Calculated properties

## trigonal Sc2NH2 (P-3m1)
r²SCAN results
bulk modulus B0: 144 GPa

## CsYNi4Hf4Te10 (Cm)
HSE results
theoretical band gap: 0.91 eV

## rhombohedral Li2MgB4 (R-3m), spin-orbit: if heavy
anisotropic Eliashberg theory in r²SCAN results
anisotropic Eliashberg Tc with the r2SCAN functional (incl. SOC correction, if any): 34.8 K

## alpha-tantalum hemicarbide (P-3m1)
r²SCAN results
bulk modulus B0: 273 GPa

## hexagonal RaMnO3 (P63/mmc), temperature: 300
Boltzmann equation in r²SCAN results
remark: without scattering by spins
orientation-averaged phonon thermal conductivity at room temperature from r²SCAN Boltzmann transport calculations: 17.74 W m⁻¹ K⁻¹
minimum over directions of the r2SCAN lattice thermal conductivity (LTC) at room temperature: 3.15 W m⁻¹ K⁻¹
κph anisotropy (most conductive over least conductive direction) at room temperature in r2SCAN: 14.9

## trigonal HfAl4C4 (P-3m1), temperature: 300
Boltzmann equation in PET-MAD, on a structure that the potential relaxed and DFT didn't results
mean relative phonon linewidth at room temperature (BTE, machine-learning potential): 0.79 %
proportion of lattice thermal conductivity due to interband phonon tunnelling at room temperature (Boltzmann transport, machine-learned interatomic potential): 0.74 %
proportion of heat-carrying phonon scattering due to 4-phonon interactions at room temperature (Peierls-Boltzmann equation, machine-learning force field): 2.6 %
MLIP-BTE mean free path Λ50 at 50% thermal conductivity accumulation at room temperature: 42.3 nm

## hexagonal MoTc6Co (P-6m2)
r²SCAN results
mean atomic volume: 13.9 Å³/atom

## Sn5Te4Se (I4/m)
HSE results
remark: without spin-orbit coupling
theoretical band gap: 0.00 eV

## cubic CuRu2O4 (Fd-3m)
r²SCAN results
calculated density: 7.13 g/cc
decomposition energy ΔEd (compound minus competing phases): 128 meV/atom
energy of cohesion: 4.87 eV/atom
density of states at the Fermi level: 0.54 per eV per atom

## CaMnSiS4 (Cmcm)
r²SCAN results
bulk modulus B0: 57 GPa

## triclinic Nd2Zr3O9 (P-1)
r²SCAN results
static dielectric constant κ: 31.6

## ZnBe7O8 (P-4m2), temperature: 300
Boltzmann equation in the hybrid HSE06 results
average lattice thermal conductivity at room temperature from the Boltzmann transport equation (HSE06): 85.95 W m⁻¹ K⁻¹
κL along the lowest-κ direction at room temperature (HSE06, BTE): 20.36 W m⁻¹ K⁻¹
κph anisotropy ratio (max/min, 300 K, HSE06-BTE): 5.83
average fractional linewidth Γ/ω at room temperature from the HSE06 phonon BTE: 0.35 %
HSE06 BTE fraction of phonon thermal conductivity arising from intermode tunneling at room temperature: 0.47 %

## SnSiF6 (R-3m), (10-11) surface
r²SCAN+rVV10 results
remark: perhaps lowered by a distortion
E_surf: 0.39 J/m^2

## monoclinic Cd3Sb2O8(100) (C2/m)
r²SCAN results
E_vac − E_VBM: 6.57 eV

## orthorhombic ZnGaSnAs3 (C2221)
HSE results
theoretical band gap: 0.78 eV

## triclinic PNOF6 (P1)
a learned potential, on a structure that the potential relaxed and DFT didn't results
volume after relaxation with a machine-learning interatomic potential instead of DFT: 11.78 Å³/atom
energy of formation ΔEf from a machine-learned interatomic potential at the geometry optimized with that potential rather than DFT: -2.143 eV/atom
energy relative to competing phases from a machine-learning potential, on a geometry optimized with the potential but not with DFT: -85 meV/atom

## tetragonal NaCuB3Se (I4/mmm)
r²SCAN results
formation energy from the elements: -0.29 eV/atom

## monoclinic Sr6La2Al4O15(001) (Cc)
r²SCAN results
E_surf: 1.14 J/m^2

## monoclinic Cs3KRe2N6 (Cm)
r²SCAN results
ε∞ (r2SCAN): 4.24

## wülfingite (zinc hydroxide)
r²SCAN results
mean atomic volume: 10.5 Å³/atom
measured: volume 10.69 Å³/atom (diffraction)

## Hg2Ta3Se6 (P3m1)
Meep, on r²SCAN+rVV10 results
dense L/S contrast of the mask: 95.3 %
mask-induced best-focus difference between two pitches: 6.1 nm

## tetragonal MgBe3Te4 (I-42m), temperature: 300, mass of: Mg, mass: 9.0
Boltzmann equation in r²SCAN, with Mg's mass set to 9 results
share of κ_lat due to interband phonon tunnelling at room temperature (r2SCAN, Boltzmann equation, mass substitution on one element): 0.70 %
relative weight of four-phonon processes in the scattering of heat-conducting phonons at room temperature after changing the mass of one atomic species (r2SCAN Boltzmann transport): 7.3 %
Λ50 at room temperature (phonon BTE, r2SCAN, mass of one element changed): 111.3 nm
lattice thermal conductivity along the a axis at room temperature from the Boltzmann transport equation in r2SCAN with the atomic mass of one element changed: 19.64 W m⁻¹ K⁻¹
b-axis lattice thermal conductivity at room temperature (BTE, r2SCAN) with the atomic mass of one element changed: 19.64 W m⁻¹ K⁻¹
κph ∥ c (300 K, phonon BTE, DFT-r2SCAN, modified mass for one element): 18.07 W m⁻¹ K⁻¹

## tetragonal NaZn9Ga2(110) (I41/amd)
r²SCAN results
vacuum work function: 3.86 eV

## monoclinic Pt2SnSiSe2 (P21), temperature: 900, bands: hse06, carriers: holes, doping: 19
strained cells' stresses (r²SCAN+rVV10) results
longitudinal elastic modulus (AMSET input): 224 GPa